Computed values

Compound	Symmetry	Case	Theory	Result	experimental value
ordered Sn0.25Ge0.75Te	#166	(10-10)-plane biaxial strain: +2.4%	PET-OMat-S (machine-learned potential)	mean atomic volume 29 Å³/atom	-
CoPt2Ni	#47	under biaxial strain of -4.5% in the (001) plane, other dimensions fixed	AM05	mean density of states in a window of roughly ±0.2 eV centred on EF 1.257 states/eV per atom; average band velocity magnitude at EF 3.110 10⁵ m/s; near-EF spin polarization -18.54 %; max. atomic spin moment ms 1.617 μ_B	-
antifluorite dipotassium monoxide	#225	-	DFT (r2SCAN)	mean atomic volume 22 Å³/atom	volume = 22.22 Å³/atom (diffraction)
ordered Zr0.5Ti0.5Si2	#22	[100]–[010] shear strain: +4.5%	DFT-PBE	mean density of states in a window of roughly ±0.2 eV centred on EF 0.354 states/eV per atom; strain energy per atom 9.435 meV/atom; shear stress component 4.325 GPa	-